Simulation summary

r2SCAN meta-GGA gives InTa₈ (I4/mmm) (remark: without LO-TO splitting) a highest-frequency Γ mode without LO–TO splitting of 185 1/cm.
DFT (PBEsol) predicts that B-type O₃Y₂ (+1.12% shear strain between [100] and [010]) (remark: without LO-TO splitting) has a highest-frequency Γ mode without LO–TO splitting of 604 1/cm. Measurements on unstrained O3Y2 (Ia-3) find a highest zone-centre phonon of 592 cm⁻¹ (powder, Raman).
DFT (PBEsol) gives Al₂CuZr (Cmcm) (remark: without LO-TO splitting) a highest-frequency Γ mode without LO–TO splitting of 389 1/cm.
PET-OMAD-S (machine-learned potential) gives TaW7 (P4/mmm) (remark: without LO-TO splitting) a highest-frequency Γ mode without LO–TO splitting of 209 1/cm.
vdW-DF2 predicts that CS₂ (Pa3̄) (remark: without LO-TO splitting) has a highest-frequency Γ mode without LO–TO splitting of 1467 1/cm. Measurements on CS2 (Cmce) find a highest zone-centre phonon of 1530 cm⁻¹ (ATR infrared).
r²SCAN+D3(BJ) predicts that Se₄Sn₂TaTe₂ (C2/m) (-1% biaxial strain in the (001) plane) (remark: without LO-TO splitting) has a highest-frequency Γ mode without LO–TO splitting of 219 1/cm.
DFT (PBEsol) predicts that Al2BN2P (Imm2) (remark: without LO-TO splitting) has a highest-frequency Γ mode without LO–TO splitting of 798 1/cm.
SevenNet-0 (machine-learned potential) gives AlIn₂N₄Y (Cmmm) (remark: without LO-TO splitting) a highest-frequency Γ mode without LO–TO splitting of 575 1/cm.
HSE06 hybrid DFT predicts that SrTe (Pm3̄m) (on the lattice of BaTe) (remark: without LO-TO splitting) has a highest-frequency Γ mode without LO–TO splitting of 36 1/cm.
PET-OMAD-S (machine-learned potential) gives AlAs₅In₄ (R3m) (remark: without LO-TO splitting) a highest-frequency Γ mode without LO–TO splitting of 347 1/cm.
r2SCAN meta-GGA gives Ba₂BrH₃ (P3̄m1) (remark: without LO-TO splitting) a highest-frequency Γ mode without LO–TO splitting of 901 1/cm.
PBEsol+SOC predicts that Hf₄N (Pm3̄m) (remark: without LO-TO splitting) has a highest-frequency Γ mode without LO–TO splitting of 506 1/cm.
r2SCAN meta-GGA gives Ca2HfZrAs4 (P2/m) (on the lattice of Ca2HfZrP4) (remark: without LO-TO splitting) a highest-frequency Γ mode without LO–TO splitting of 274 1/cm.
DFT (PBEsol) predicts that AlInS₄Zn (I4̄) (+3% biaxial strain in the (100) plane) (remark: without LO-TO splitting) has a highest-frequency Γ mode without LO–TO splitting of 428 1/cm.
MACE-MPA-0 (machine-learned potential) gives Sr2Pb4Te5S (C2/m) (remark: without LO-TO splitting) a highest-frequency Γ mode without LO–TO splitting of 177 1/cm.
PET-OMat-S (machine-learned potential) gives SSc₂ (P4/nmm) (+0.75% biaxial strain in the (100) plane) (remark: without LO-TO splitting) a highest-frequency Γ mode without LO–TO splitting of 354 1/cm.
r2SCAN meta-GGA gives Na2CsNbO4 (I-42m) (-2% biaxial strain in the (001) plane) (remark: without LO-TO splitting) a highest-frequency Γ mode without LO–TO splitting of 816 1/cm.
DFT (PBEsol) gives Ba₄HIN₂ (R3̄m) (+1.5% uniaxial strain along [0001]) (remark: without LO-TO splitting) a highest-frequency Γ mode without LO–TO splitting of 689 1/cm.
r2SCAN meta-GGA predicts that GaAl4P5 (I-4) (-1.6% biaxial strain in the (001) plane) (remark: without LO-TO splitting) has a highest-frequency Γ mode without LO–TO splitting of 453 1/cm.
r²SCAN+rVV10 gives Bi₂Sn₂Te₅ (P3̄m1) (remark: without LO-TO splitting) a highest-frequency Γ mode without LO–TO splitting of 142 1/cm.
DFT (PBEsol) predicts that Cu₂Sn₂Sr (C2/m) (+2% uniaxial strain along [001], other dimensions held) (remark: without LO-TO splitting) has a highest-frequency Γ mode without LO–TO splitting of 199 1/cm.
r2SCAN meta-GGA gives Ag₂AsBiO₆ (C2) (+1.2% uniaxial strain along [100]) (remark: without LO-TO splitting) a highest-frequency Γ mode without LO–TO splitting of 638 1/cm.
DFT (PBEsol) predicts that Ga₂NiS₄ (I4̄) (remark: without LO-TO splitting) has a highest-frequency Γ mode without LO–TO splitting of 348 1/cm. Experiment gives Ga2NiS4 (trigonal layered, P-3m1) a highest zone-centre phonon of 450 cm⁻¹ (single crystal, Raman scattering).
DFT (PBEsol) predicts that AlGa₅N₆ (Cmmm) (-1% biaxial strain in the (001) plane) (remark: without LO-TO splitting) has a highest-frequency Γ mode without LO–TO splitting of 645 1/cm.